Computed values

Cd7GeTe8 (P3m1) / HSE06+D3 / atomic volume 34.0 Å³/atom
NaY4Co5C5 (P42/m) / DFT-r2SCAN / atomic volume 15.4 Å³/atom
In2Mn3Cr3 (P4/mmm) / DFT-r2SCAN / atomic volume 16.1 Å³/atom
Ti6Ga2FeO6 (C2/m) / DFT-r2SCAN / atomic volume 11.8 Å³/atom
Pd5Te3 (Cmcm) / r2SCAN+rVV10 / atomic volume 18.8 Å³/atom
PtNiDyO4 (P-1) / r2SCAN+U / atomic volume 11.3 Å³/atom
ScNiBeO4 (Pnma) / r2SCAN+U / atomic volume 9.6 Å³/atom
BaZnSbTe4 (I4/mcm) / DFT-r2SCAN / atomic volume 38.3 Å³/atom
Be4As2S (P3m1) / r2SCAN+rVV10 / atomic volume 14.7 Å³/atom
MnLa2BaO6 (P2_1) / r2SCAN+U / atomic volume 14.9 Å³/atom
IrWO5 (P21/c) / r2SCAN+rVV10 / atomic volume 11.9 Å³/atom
Pb4Ba3Ge2 (P-3m1) / DFT-r2SCAN / atomic volume 34.9 Å³/atom
NiLaB (P4/nmm) / DFT-r2SCAN / atomic volume 18.5 Å³/atom
Ta2Mo2C3 (R-3m) / DFT-r2SCAN / atomic volume 11.8 Å³/atom
NiGa2ZrN4 (P-3m1) / DFT-r2SCAN / atomic volume 12.6 Å³/atom
In2RhCo3Zr2 (Pn-3m) / DFT-r2SCAN / atomic volume 16.1 Å³/atom
orthorhombic CuGeO3 (Pmma) / r2SCAN+U / atomic volume 12.1 Å³/atom [measured: volume = 11.95 Å³/atom (diffraction)]
BiPtRh2O6 (Cmmm) / DFT-r2SCAN / atomic volume 12.0 Å³/atom
CoTe (P6_3/mmc) / DFT-r2SCAN / atomic volume 18.7 Å³/atom
In2MnZnCu2O6 (Pm) / r2SCAN+U / atomic volume 13.3 Å³/atom
Fe4CoPt2Ga (P4/mmm) / DFT-r2SCAN / atomic volume 13.0 Å³/atom
Ag3As2 (P4/mmm) / r2SCAN+rVV10 / atomic volume 18.3 Å³/atom
multilayer Ti2CO2 MXene / r2SCAN+rVV10 / atomic volume 10.8 Å³/atom
Sr4O3 (Cmmm) / DFT-r2SCAN / atomic volume 21.0 Å³/atom